Simulation summary

Task: estimate the GW (G0W0 from r2SCAN) result for wurtzite-derived Mg2SbN3 (start: r²SCAN).
Answer: calculated band gap 3.16 eV

Q: What does r2SCAN give for Rb2AlO(BO3) in P-6?
A: The calculated band gap is 2.76 eV.

Q: What does HSE06 give for In8AlAs9 in I-4m2?
A: The calculated band gap is 0.68 eV.

Q: What does HSE06 give for Na2Hg2CdS4 in Pbcn?
A: The calculated band gap is 2.63 eV.

Task: estimate the HSE06 result for Sr2SnO4 in Pbam.
Answer: calculated band gap 4.16 eV
In experiments on Sr2SnO4 (Cmce), the optical gap is 4.6 eV (roughly, at an unstated temperature, by optical absorption).

Task: estimate the r2SCAN result for KNa11Rh6F36 in P3.
Answer: calculated band gap 0.48 eV

Q: What does HSE06 give for CsZr2As2N in I4/mmm?
A: The calculated band gap is 0.31 eV.

Q: What does r2SCAN+rVV10 give for HgTe in Pnma?
A: The calculated band gap is 0.44 eV.
When HgTe (zincblende, F-43m) is measured, the band gap is 0.0 eV (298 K, zero-gap, direct).

Q: What does HSE06 give for Sr9O8S in P-3m1?
A: The calculated band gap is 3.02 eV.

Task: estimate the HSE06 result for K4Pd(PO4)2 in C2/m.
Answer: calculated band gap 4.16 eV

Q: What does HSE06 give for HfSe2S in P21/m?
A: The calculated band gap is 1.07 eV.

Task: estimate the r2SCANh result for Mg8Cd16Zn7PdO32 in C2/m.
Answer: calculated band gap 0.89 eV